Simulation summary

When 1T-SnS$_2$ (+0.8% strain applied along the [11$\bar{2}$0] axis) is calculated with vdW-DF2, the volume is 26.0 Å³/atom.
We ran MACE-MPA-0 (machine-learned potential) on Hf$_4$W intermetallic in I4/m, no. 87 and found that its ΔH$_f$ is 0.06 eV atom⁻¹.
We ran optB88-vdW on BaCuGa in P4/nmm (on the lattice of BaPdGa) and found that its average DOS within approximately ±0.2 eV of the Fermi level is 0.926 states/eV per atom.
In experiments on unstrained SiO2 (C2/c), the volume is 11.39 Å³/atom (diffraction). We ran r2SCAN on coesite (SiO$_2$) (+1.2% (100) biaxial strain) and found that its volume is 11.7 Å³/atom.
We ran rSCAN on ordered Hf$_{0.5}$Zr$_{0.5}$N in R$\bar{3}$m, no. 166 and found that its volume is 11.7 Å³/atom.
We ran PBEsol on MgY$_3$O (magnesium yttrium oxide) in Pmmm, no. 47 and found that its ΔH$_f$ is -1.21 eV atom⁻¹.
We ran r2SCAN on In$_2$AlP$_3$ (indium aluminum phosphide) in P$\bar{3}$m1, no. 164 (-1% (0001) biaxial strain) and found that its electrical resistivity at 300 K is 56.3 μΩ cm.
We ran HSE12s on TaPt$_2$ intermetallic in Cmcm, no. 63 and found that its theoretical electronic band gap is 0.00 eV.